Simulation summary

[HSE] cubic aluminium nitride (F-43m, cubic): maximum phonon frequency ω_max at Γ (HSE06, no NAC) = 665 cm⁻¹, IR intensity of the strongest mode (HSE06) = 2070 km/mol per formula unit, total IR intensity per unit volume (HSE06) = 99.54 km/mol per Å³, strongest IR line intensity normalized to the sum of all IR intensities, calculated with HSE06 = 100 %, position of the strongest IR peak (HSE06) = 665 cm⁻¹ [observed: AlN (F-43m): highest zone-centre phonon = 646 cm⁻¹ (film, infrared spectroscopic ellipsometry)]
[derived from AMSET without the carriers' screening of phonons (r²SCAN's bands fitted to HSE06's, with spin-orbit coupling), and from the phonons' Boltzmann equation (r²SCAN+rVV10)] indium monophosphide: n-type zT_max at 600 K with κ_lat extrapolated from 300 K = 0.0183